Al3PtNi4 (P4/mmm) by DFT-r2SCAN → D(E) averaged from about 0.2 eV below to about 0.2 eV above EF 0.423 states/eV per atom
WScB2 (Amm2) by DFT-PBEsol → computed band gap 0.00 eV
ordered InAs0.375Sb0.625 (C222), -2.4% uniaxial strain along [100] by DFT-HSE06 → computed band gap 0.00 eV
Ba4Mg3Li (P4/mmm) by AM05 → E_form -0.03 eV per atom
TcRb2F6 (P-3m1) by r²SCAN-L (remark: doubtful: it includes the strain energy of another functional's geometry) → E_form -2.56 eV per atom
PNbO4 (C2/c) by DFT-HSE06 → computed band gap 3.37 eV
WIn6O12 (R-3), +5.4% shear strain between [1-100] and [0001] by DFT-PBEsol → computed smallest direct gap 2.033 eV
WSc6O12 (R-3) by DFT-r2SCAN → E_form -3.59 eV per atom; vs measured: formation enthalpy -6577.2 kJ/mol
Mg4In3Sn (P4/mmm) by LDA (VWN) (remark: doubtful) → D(E) averaged from about 0.2 eV below to about 0.2 eV above EF 0.419 states/eV per atom
Ru8Ge (I4/mmm) by DFT-r2SCAN → unit cell dimension a 8.069 Å, c-axis length 3.804 Å, mass density 11.82 g/cm^3, average nearest-neighbor distance 2.600 Å
MgFe2MnN (P4/mmm), +2% biaxial strain in the (001) plane by sX-LDA → magnetization M 2.10 μB per atom
beryllium sulfide (P4_2/mnm) by DFT-HSE06 → unit cell dimension a 5.890 Å, c-axis length 3.446 Å, mass density 2.282 g/cm^3, average nearest-neighbor distance 2.081 Å; vs measured: BeS (cubic, F-43m): density 2.36 g/cm³ (298 K)
CrLuO4 (I4_1/amd), spins ferromagnetic by optPBE-vdW → computed band gap 0.00 eV
orthorhombic tridymite (SiO2) (C2221), +2.4% biaxial strain in the (010) plane by DFT-HSE06 → volume 16.3 Å^3/atom; vs measured: unstrained SiO2 (C2221): volume 15.08 Å³/atom (diffraction)
BaLaAlO4 (I4mm) by RPA@r²SCAN (remark: doubtful: it includes the strain energy of another functional's geometry) → E_form -3.37 eV per atom
NiW2TiSi4 (Pm) by DFT (LDA) (remark: doubtful: it includes the strain energy of another functional's geometry) → E_form -0.29 eV per atom